Computed values

Compound, Space group, Case, Functional, Remark, Result, expt.
SnSi2O6, "C222, no. 21", -, PBE+U, -, computed smallest valence-to-conduction band gap at the same k-point 3.231 eV, -
diaspore (HAlO2), -, -, GGA-PBEsol, -, computed smallest valence-to-conduction band gap at the same k-point 5.939 eV, -
In4Se3S, "Pm-3m, no. 221", "+3% [111] uniaxial strain, lateral dimensions fixed", DFT-LDA, -, lowest zone-centre optic mode frequency (negative when imaginary) 14.21 cm^-1, -
Li2BiNbO6, R-3, -, r²SCAN, -, conduction-band effective mass 0.65 m_0, -
Zn4TeO7, "F-43m, no. 216", -, GGA-PBEsol, -, polycrystalline longitudinal sound velocity 5.835 km s⁻¹; transverse acoustic velocity vT in polycrystalline form 2.445 km s⁻¹; θD^el 346.4 K, -
tungsten molybdenum telluride WMoTe4, -, 2D sheet, GGA-PBEsol, -, unit-cell parameter a 3.494 Å; b 6.053 Å; mean nearest-neighbour distance 2.706 Å; vertical height h between the lowest and highest atoms 3.613 Å; minimum first-shell distance around Te 2.705 Å; longest Te bond length in the first coordination shell 2.711 Å, -
hafnium titanium oxide HfTi3O8, "Immm, no. 71", uniaxial strain ε = +0.75% along [010], GGA-PBE, -, longest O bond length in the first coordination shell 2.083 Å; mean ε_trans -0.101 %, -
ZnSnO2, P4mm, at 2 GPa, PBE+D3, -, computed smallest valence-to-conduction band gap at the same k-point 1.560 eV, -
Cd2BeSSe2, I-4m2, -, DFT-LDA, -, hole effective mass mh* harmonically averaged over directions 0.245 m_0, -
WMo3SeTe7, P3m1, -1.5% uniaxial strain along [11-20], rev-vdW-DF2, -, V/N 24.5 Å^3/atom, -
tin selenide SnSe2, -, "2D sheet, biaxial strain ε∥ = +1.2%", SevenNet-l3i5 (machine-learned potential), -, energy relative to the unstrained structure 2.126 meV per atom; average in-plane stress (tensile positive) 0.625 N/m, -
CdZnO2, R3m, +1% biaxial strain in the (0001) plane, GGA-PBEsol, -, V/N 13.9 Å^3/atom, -
baddeleyite (ZrO2), -, at 16 GPa, HSE06@PBE, -, computed smallest valence-to-conduction band gap at the same k-point 6.262 eV, "ZrO2 (monoclinic, P21/c) at ambient pressure: smallest direct gap 5.3 eV (electron energy loss spectroscopy)"
intermetallic WGa4, "Immm, no. 71", -, WC, -, computed bandgap energy 0.00 eV, -
intermetallic Cu6AlSn, "Pmm2, no. 25", -, GGA-PBEsol, -, unit-cell parameter a 4.234 Å; b 5.312 Å; lattice constant c 4.587 Å; ρ 8.483 g/cm³; mean nearest-neighbour distance 2.557 Å, -
lead scandium zirconium oxide PbSc2ZrO6, "R32, no. 155", -, MACE-MPA-0 (machine-learned potential), -, V/N 13.2 Å^3/atom, -
Tm9V4Ru, P63/mmc, -, GGA-PBE, -, E_f 0.07 eV per atom, -
Al3Ga3P5As, "P3m1, no. 156", -, PET-OMat-S+D3(BJ) (machine-learned potential), -, lowest zone-centre optic mode frequency (negative when imaginary) 45.91 cm^-1, -
scandium niobium oxide ScNbO4, "P-4m2, no. 115", -, RPBE, doubtful, conduction-band effective mass 0.61 m_0, -
SbGaAl2N4, P3m1, -, GGA-PBE, -, V/N 12.8 Å^3/atom, -
calcium manganese nickel oxide Ca2MnNiO6, "P4/mmm, no. 123", -, PET-OMat-S (machine-learned potential), -, V/N 11.1 Å^3/atom, -
zinc-blende ZnTe, -, -1% (001) biaxial strain, WC, -, V/N 27.8 Å^3/atom, unstrained ZnTe (F-43m): volume 28.22 Å³/atom (diffraction)
WNb3Se7Te, P3m1, -1.5% biaxial strain in the (0001) plane, GFN1-xTB (tight binding), -, V/N 17.3 Å^3/atom, -
zirconium copper selenide Zr2CuSe4, "Fd-3m, no. 227", -0.5% (110) biaxial strain, GGA-PBEsol, -, V/N 22.3 Å^3/atom, -
PbSi4Ge5, I-4m2, -, GFN1-xTB (tight binding), -, bulk modulus 69 GPa, -
Zn5CdSeTe5, "P3m1, no. 156", -, Stillinger-Weber (force field), without LO-TO splitting, top zone-centre optical mode 299 cm^-1, -
Cu2GaAlO4, P-3m1, -, MACE-MPA-0 (machine-learned potential), -, elastic stiffness constant C44 35.17 GPa, -
cubic perovskite NbSrO3, "Pm-3m, no. 221", -, GGA-PBE, -, unit-cell parameter a 4.056 Å; ρ 5.688 g/cm³; mean nearest-neighbour distance 2.196 Å; minimum first-shell distance around Sr 2.868 Å; longest Sr bond length in the first coordination shell 2.868 Å, a = 4.023 Å (cubic perovskite)
intermetallic TiCoBi, "F-43m, no. 216", -, GGA-PBEsol, -, bulk modulus 140 GPa, -
intermetallic Ir2Ni, "P-3m1, no. 164", -, r²SCAN, -, DOS within ~0.2 eV of EF 1.191 states/eV per atom; Fermi velocity averaged over the Fermi surface 4.253 10⁵ m/s, -
Ba2InNbO6, P4/mmm, at 6 GPa, GGA-PBE, -, relative volume change -4.069 %, -
MnCoPd, P3m1, -, GGA-PBEsol, -, net magnetization 1.69 Bohr magnetons per atom, -